Simulation summary

Cu3Au-type PtCu₃; r²SCAN; E_f: -0.16 eV atom⁻¹; vs lab value: formation enthalpy -43.19 kJ/mol, or -0.1119 eV/atom (powder, direct synthesis calorimetry)
V₃Mn₂Ru [P4/mmm, tetragonal]; r2SCAN+rVV10; E_f: -0.26 eV atom⁻¹
Hg₅TeS₄ [P3m1, trigonal]; r2SCAN+rVV10; E_f: -0.16 eV atom⁻¹
PrPd₂Ga [Pnma, orthorhombic]; r²SCAN; E_f: -0.88 eV atom⁻¹
Ni₇O₈ [Fm3̄m, cubic]; r2SCAN+U; E_f: -1.17 eV atom⁻¹
La₂Pd₁₅Au₂ [R3̄m, rhombohedral]; r²SCAN; E_f: -0.38 eV atom⁻¹
InGa₂AlO₆ [C2/c, monoclinic]; GGA-PBEsol; E_f: -2.11 eV atom⁻¹
LaNi2Si2 [P4/nmm]; r²SCAN; E_f: -0.78 eV atom⁻¹